## orthorhombic Pb2Hg3SeTe4 [Imm2], under +3.6% shear between [001] and [100]
HSE06 results
calculated band gap: 0.9 eV

## hexagonal FeMnGe [P63/mmc]
PBE results
calculated band gap: 0.0 eV

## rhombohedral ordered Sc0.5In0.5N [R-3m], (0001) biaxial strain, ε_∥ = -2.4%, ε_⊥ = 0
PBE results
calculated band gap: 1.8 eV

## 4H-SiC
HSE06@PBE results
calculated band gap: 3.2 eV
experiment: band gap 3.2 eV (4H, indirect)

## Ga5P4As [R3m]
PBE0 results
calculated band gap: 2.7 eV
experiment: Ga5P4As (alloy, F-43m): band gap 2.2 eV (300 K)

## cubic Sn2PbZrO6 [Fm-3m]
GW (G0W0@PBE) results
calculated band gap: 2.2 eV

## tetragonal LiCu2P2 [I4/mmm]
TPSS results
calculated band gap: 0.0 eV

## rhombohedral BiSb3SeTe5 [R3m], under uniaxial strain of +0.75% in the [001] direction
LDA results
calculated band gap: 0.1 eV